Simulation summary

Sr2AgPdNi7Au (P-6m2) by r2SCAN → mean atomic volume 16 Å3/atom
LuAu$_3$ (Pmmn) by r2SCAN+rVV10 → mean atomic volume 19 Å3/atom
K$_3$RbCd$_2$Cl$_4$Br$_4$ (Amm2) by PBEsol → mean atomic volume 31 Å3/atom
Ag$_2$HgGeS$_2$Te$_2$ (Fmm2) by SevenNet-0 (machine-learned potential) (remark: doubtful: it relaxed to a cell whose proportions differ from the given one's by over 8%) → mean atomic volume 28 Å3/atom
silver aluminium telluride (P-4m2) by PBEsol → mean atomic volume 30 Å3/atom [experiment: AgAlTe2 (I-42d): volume = 29.31 Å³/atom (diffraction)]
Au$_2$CuSn$_3$ (P6$_3$22) by PBEsol → mean atomic volume 21 Å3/atom
LaCoN$_3$ (C2/m) by PET-MAD-S 1.6+D3(BJ) (machine-learned potential) → mean atomic volume 15 Å3/atom
Mg$_4$Zn$_4$Te$_3$Se$_5$ (P1) by PBEsol → mean atomic volume 26 Å3/atom